* Co3NiSi8 [Pm-3m], neutral Si-on-Co antisite, 24-atom cell, from the pure elements: DFT-PBEsol formation energy E_f 3.08 eV
* wurtzite MgO [P63mc], neutral O interstitial, 36-atom cell: PBE0 calculated max. energy gap near EF 5.806 eV, calculated E_LUMO − E_HOMO 5.806 eV; vs observed: undoped MgO (Fm-3m): band gap 7.8 eV (direct)
* cubic SrTiO3 [#221], N substitutional on O, 1 of 24 replaced: DFT-PBEsol total spin moment ms of the cell 1 Bohr magnetons, largest on-site spin moment 0.431 Bohr magnetons
* ZnSnO3 [C2/m]: SevenNet-l3i5 (machine-learned potential) mean atomic volume 14.3 Å^3/atom
* rock-salt CsBr [#225], (001) slab, 14.4 Å thick: DFT (LDA) γ_surf 0.15 J m-2
* α-cristobalite SiO2 [P41212], (001) surface, 8.9 Å film: HSE06@PBE ionization potential 9.51 eV; vs observed: SiO2 (amorphous): ionisation energy 9.4 eV
* monoclinic NaCaHSiO4 [#4], Mg substitutional on Na, 1 of 4 replaced: MACE-MPA-0 (machine-learned potential) substitution energy 0.05 eV
* monoclinic Co3NiGeSi3 [#6]: PET-OMat-S (machine-learned potential) bulk modulus K 172 GPa
* α-Ti [P63/mmc], (0001) surface, 13.8 Å film: PW91 vacuum work function 3.92 eV; vs observed: work function 4.45 eV ((0001) face)
* orthorhombic SnSi4Ge2C3 [#44]: DFT-PBE DOS within ~0.4 eV of EF 0.076 states/eV per atom, mixing energy relative to SnSi4Ge5 and SnSi4C5 in the Imm2 structure 333.6 meV atom⁻¹
* ordered BiBrCl0.5I1.5, atomically thin sheet: HSE06@PBE calculated band-gap energy 3.48 eV
* K8LiAlP4 [C2/m]: DFT-PBE Voigt–Reuss–Hill shear modulus 6.94 GPa, E_Hill 17.92 GPa
* ε-Ag3Sn [#59], (100) slab, 7.3 Å thick: SevenNet-l3i5 (machine-learned potential) γ_surf 0.52 J m-2
* rhombohedral AgP2BiSe6 [#148], atomically thin sheet, N = 2 layers: HSE06@PBE ionization potential 6.03 eV
* A-type Sc2O3, (0001) slab, 5.6 Å thick: DFT-PBEsol mean nearest-neighbor separation 2.114 angstrom, film thickness measured between the outermost atomic centers 4.060 angstrom, separation of the closest pair of atoms 2.047 angstrom
* trigonal CdHg2S3 [#156]: MACE-MPA-0 (machine-learned potential) mean atomic volume 26.9 Å^3/atom
* beta-Sn3N4: DFT-PBEsol bulk modulus K 116 GPa; vs observed: Sn3N4 (γ, spinel, Fd-3m): bulk modulus 149 GPa (equation of state)
* orthorhombic PdPt2Ni [#47], (110) slab, 8.9 Å thick: DFT-PBE vacuum work function 5.37 eV
* rock-salt InN, (001) slab, 9.3 Å thick: DFT-PBEsol vacuum work function 4.31 eV
* Sn3CGe2 [P3m1], (11-20) surface, 4.1 Å film: DFT-PBE E_vac − E_CBM 4.04 eV
* AsN [Cmc21], sheet, 1 layer: RPBE calculated band-gap energy 1.91 eV
* orthorhombic ordered GaP0.5As0.5 [#31], (100) slab, 4.0 Å thick: PBE+D3(BJ) calculated band-gap energy 1.95 eV; vs observed: bulk GaP0.5As0.5 (alloy, F-43m): band gap 2.0 eV (300 K)
* tetragonal ordered Zr0.5Ti0.5O2 [#119], (100) slab, 5.8 Å thick: DFT-PBEsol E_vac − E_CBM 4.04 eV
* rhombohedral PbSi4C4Sn [#160], atomically thin sheet, 1-layer: PET-OMat-S (machine-learned potential) (remark: doubtful: it includes the strain energy of another functional's geometry) formation energy -0.05 eV/atom